{"compound": "antifluorite Mg2Ge", "space_group": "Fm-3m", "method": "PW91", "calculated band gap [eV]": 0.44, "observed": "band gap = 0.55 eV (polycrystal, thermal gap, extrapolated to 0 K)"}
{"compound": "hexagonal InGaO3", "space_group": "No. 194", "system": "uniaxial strain ∥ [0001]: +1.5%", "method": "GW (G0W0@PBE)", "calculated band gap [eV]": 2.86, "observed": "unstrained InGaO3 (β-Ga2O3 type, C2/m): band gap = 3.3 eV (approximate)"}
{"compound": "CuInO2", "space_group": "P63/mmc", "system": "on the lattice of CuGaO2", "method": "GLLB-SC", "calculated band gap [eV]": 2.13}
{"compound": "Al2AsSb", "space_group": "No. 156", "method": "GW (G0W0@PBE)", "calculated band gap [eV]": 1.00}
{"compound": "W2S3Te", "space_group": "No. 156", "method": "rev-vdW-DF2", "calculated band gap [eV]": 0.50}
{"compound": "Cs2ClBr", "space_group": "No. 123", "system": "biaxially strained by +1.2% in the (001) plane", "method": "hybrid DFT (HSE06)", "calculated band gap [eV]": 5.85}
{"compound": "Sn3SeTe2", "space_group": "C2/m", "system": "+1.6% uniaxial strain along [010], other dimensions held", "method": "DFT (PBEsol)", "calculated band gap [eV]": 0.00}
{"compound": "ZrCoAs", "space_group": "No. 216", "method": "HSE03", "calculated band gap [eV]": 1.65}
{"compound": "ZnSe", "system": "(111) plane strained biaxially by +2%, remaining dimensions unchanged", "method": "PBE0", "calculated band gap [eV]": 2.43, "observed": "unstrained ZnSe (F-43m): band gap = 2.8 eV (bulk)"}
{"compound": "BaSrZrSnO6", "space_group": "F-43m", "method": "DFT (PBEsol)", "calculated band gap [eV]": 4.28}
{"compound": "RbYHf2O6", "space_group": "No. 123", "system": "in the KYHf2O6 lattice", "method": "DFT (r2SCAN)", "calculated band gap [eV]": 3.57}
{"compound": "Al4Te2SeS", "space_group": "No. 156", "system": "(0001) plane strained biaxially by +3%, remaining dimensions unchanged", "method": "GW (G0W0@PBEsol)", "calculated band gap [eV]": 1.50}
{"compound": "Y2ScGaN4", "space_group": "No. 160", "system": "in the Y2ScInN4 lattice", "method": "HSE03", "calculated band gap [eV]": 1.46}
{"compound": "RuCo5", "space_group": "No. 12", "system": "biaxially strained by -3% in the (100) plane", "method": "DFT (r2SCAN)", "calculated band gap [eV]": 0.00}
{"compound": "CaPbZr2O6", "space_group": "No. 121", "method": "DFT (PBE)", "calculated band gap [eV]": 3.33}
{"compound": "SnSi2O6", "space_group": "No. 5", "system": "biaxially strained by +0.8% in the (001) plane", "method": "PBE0@PBE", "calculated band gap [eV]": 5.99}
{"compound": "FeCoNi6", "space_group": "P4/mmm", "method": "PW91", "calculated band gap [eV]": 0.00}
{"compound": "MnCdTe2", "space_group": "No. 160", "system": "AFM stacking of FM (10-11) layers", "method": "mBJ", "calculated band gap [eV]": 1.76, "observed": "MnCdTe2 (alloy, F-43m): band gap = 2.2 eV (293 K, optical absorption edge)"}
{"compound": "AlB5N4P2", "space_group": "No. 8", "method": "DFT (LDA)", "calculated band gap [eV]": 0.61}
{"compound": "AlSb", "system": "uniaxial strain ∥ [111]: +1%", "method": "DFT (PBEsol)", "remark": "doubtful: the k-points may have missed a band edge, or a crossing of bands", "calculated band gap [eV]": 1.10, "observed": "unstrained AlSb (F-43m): band gap = 1.63 eV (300 K, bulk)"}
{"compound": "spinel MgGa2O4", "space_group": "Fd-3m", "system": "at 1.5 GPa", "method": "HSE06@PBE", "calculated band gap [eV]": 5.08}
{"compound": "Bi2InSb3Te9", "system": "freestanding sheet", "method": "DFT (PBEsol)", "calculated band gap [eV]": 0.50}
{"compound": "wurtzite AlP", "space_group": "P63mc", "system": "+1% uniaxial strain along [1-100]", "method": "HSE06@PBE", "calculated band gap [eV]": 2.59, "observed": "unstrained AlP (sphalerite, F-43m): band gap = 2.5 eV (298 K)"}
{"compound": "Na6CSe", "space_group": "No. 187", "method": "DFT (r2SCAN)", "calculated band gap [eV]": 0.00}
{"compound": "In3NAs2", "space_group": "No. 44", "method": "PBE+D3", "calculated band gap [eV]": 0.00}
{"compound": "GeSi2O6", "space_group": "No. 5", "system": "(001) plane strained biaxially by +1%, remaining dimensions unchanged", "method": "HSE06@PBE", "calculated band gap [eV]": 6.44}
{"compound": "La2Lu2N3F3", "space_group": "No. 6", "method": "mBJ", "calculated band gap [eV]": 2.56}
{"compound": "Na2H2OTe", "space_group": "No. 6", "method": "DFT (LDA)", "calculated band gap [eV]": 1.18}
{"compound": "Pt2SSe3", "system": "sheet, +1.2% biaxial strain in its plane", "method": "GFN1-xTB (tight binding)", "calculated band gap [eV]": 1.08}
{"compound": "BiSbSeTe2", "space_group": "P2/m", "method": "PBE+D3", "calculated band gap [eV]": 0.00}
{"compound": "h-BN", "space_group": "P63/mmc", "system": "+0.75% biaxial strain in the (0001) plane", "method": "r2SCAN+rVV10", "calculated band gap [eV]": 4.05, "observed": "unstrained BN (hexagonal, P63/mmc): band gap = 6.5 eV (approximate)"}
{"compound": "AgLuO2", "space_group": "I41/amd", "method": "DFT (PBE)", "calculated band gap [eV]": 0.00}